Crystal & Symmetry & Case & Theory & Remark & Result & measured \\
\hline
molybdenum copper telluride MoCu$_3$Te$_4$ & P-43m, #215 & $\mathrm{P_{Te}}$, sublattice concentration 1/16 & r2SCAN & - & energy of substitution -0.5 eV & - \\
Y2NO & R-3m & As substituting for N, 1 in 7 & PBEsol & - & near-Fermi-level density of states (DOS, window half-width ≈ 0.4 eV) 0.257 states/eV per atom & - \\
Sc3Ru2Ni & P4/mmm & - & PBEsol & - & volume per atom 16 Å3/atom & - \\
GeSi$_7$ & P-4m2, #115 & $\mathrm{Sn_{Ge}}$, sublattice concentration 1/4 & HSE06 & - & computed widest band gap in the vicinity of the Fermi level 1.030 eV; computed gap between the highest occupied and lowest unoccupied levels 1.030 eV & - \\
intermetallic Mg$_2$Y$_3$In & P4/mmm, #123 & (110) slab, 8.0-Å-thick slab & PET-OMAD-S (machine-learned potential) & - & γ$_{surf}$ 0.9 J/m² & - \\
intermetallic LaCo$_2$ & Fd-3m, #227 & $\mathrm{Rh_{Co}}$, with 25% rhodium & HSE06 & - & near-Fermi-level density of states (DOS, window half-width ≈ 0.4 eV) 0.409 states/eV per atom; electron spin polarization in an energy window around E$_F$ -14.02 %; total spin magnetic moment of the cell 3.823 Bohr magnetons; largest atomic spin magnetic moment 1.808 Bohr magnetons & - \\
strontium gold oxide SrAuO$_2$ & C2/m, #12 & $\mathrm{V_{Sr}}^{0}$, supercell size: 24 atoms & HSE06 & - & computed widest band gap in the vicinity of the Fermi level 2.960 eV; computed gap between the highest occupied and lowest unoccupied levels 0.000 eV & - \\
MgCd$_3$Zn$_2$Te$_2$Se$_4$ & Cm, #8 & - & WC & doubtful: it includes the strain energy of another functional's geometry & E$_{mix}$ (ref. MgCd$_3$Zn$_2$Se$_6$ and MgCd$_3$Zn$_2$Te$_6$, both Cm) 12.16 meV per atom & - \\
In2SeS & Pmn21 & - & HSE06 & - & computed energy gap 2.1 eV & - \\
calcium indium oxide Ca$_4$In$_2$O & I4$_1$/amd, #141 & - & r2SCAN & - & volume per atom 24 Å3/atom & - \\
intermetallic VFePtPd & I-4m2, #119 & - & r2SCAN & doubtful & a-axis lattice constant 3.810 Å; length of lattice vector c 7.754 Å; ρ 12.05 g/cm^3; nearest-neighbor distance averaged over all atoms 2.694 Å; minimum interatomic distance 2.694 Å & - \\
LuSi$_2$NbO$_8$ & I-4, #82 & $\mathrm{Al_{Si}}$ (site 2 of 2), sublattice concentration 1/8 & TASK & - & total spin magnetic moment of the cell 1 Bohr magnetons; largest atomic spin magnetic moment 0.078 Bohr magnetons & - \\
BCuPd3Sr & P6/mmm & neutral Pd vacancy, 36-atom host supercell & LDA & - & near-Fermi-level density of states (DOS, window half-width ≈ 0.4 eV) 0.313 states/eV per atom & - \\
intermetallic RhPdZnAl & P4mm, #99 & (110) slab, 10.7-Å-thick slab & LDA & - & work function φ 5.1 eV & - \\
intermetallic IrZnGa$_4$ & I4/mcm, #140 & $\mathrm{Zn_{Ga}}^{0}$, 24 atoms per supercell, pure elements as reference & MACE-MPA-0 (machine-learned potential) & - & E$_{form}$ 0.2 eV & - \\
intermetallic SrMgNiGa & R3m, #160 & (11-20) slab, 8.5-Å-thick slab & HSE06 & - & near-Fermi-level density of states (DOS, window half-width ≈ 0.2 eV) 0.518 states/eV per atom & - \\
Sc12GaAl3 & P4/mmm & neutral Sc vacancy (site 4 of 5), 32-atom cell, from the pure elements & r²SCAN+SOC & - & E$_{form}$ 1.3 eV & - \\
TaCo2Al & Fm-3m & Bi substituting for Ta, 1 in 8 & PET-OMat-S (machine-learned potential) & - & energy of substitution 2.8 eV & - \\
CsRbNp$_2$Cu$_2$S$_6$ & Amm2, #38 & - & r2SCAN & - & largest atomic spin magnetic moment 3.168 Bohr magnetons & - \\
intermetallic Pd$_{14}$CuBi & Amm2, #38 & $\mathrm{Cu_{Pd}}^{0}$ (site 1 of 7), 32 atoms per supercell, pure elements as reference & HSE06 & doubtful: it includes the strain energy of another functional's geometry & E$_{form}$ -0.5 eV & - \\
LaIrGeN & - & (100)-oriented film, film thickness ~10 Å, plane indexed on the ordered lattice & MS-PBEl & - & near-Fermi-level density of states (DOS, window half-width ≈ 0.2 eV) 0.352 states/eV per atom & - \\
Ba2AuP & R3m & (11-20) surface, 9.1 Å film & r2SCAN & - & electron affinity (EA) 1.9 eV & - \\
intermetallic HfPt$_5$Pb$_2$ & I4/mmm, #139 & - & PET-OMat-S (machine-learned potential) & - & θ$_D$^el 178.5 K & - \\
wurtzite HgTe & - & - & Stillinger-Weber (force field) & - & volume per atom 34 Å3/atom & HgTe (F-43m): volume 33.85 Å³/atom (diffraction) \\